| formula | space group | theory | theoretical E_g [eV] | measured |
|---|---|---|---|---|
| MnHf | Fd-3m, #227 | r2SCAN | 0.00 | - |
| ordoñezite (zinc antimonate) | - | HSE06 | 2.85 | band gap = 3.31 eV (single crystal, 295 K, UV-vis absorption edge) |
| CdZn3Se4 | P-43m | r2SCAN+rVV10 | 1.58 | CdZn3Se4 (alloy, F-43m): band gap = 2.46 eV (film, 15 K, photoluminescence) |
| antiperovskite BiCa3N | - | r2SCANh | 1.19 | - |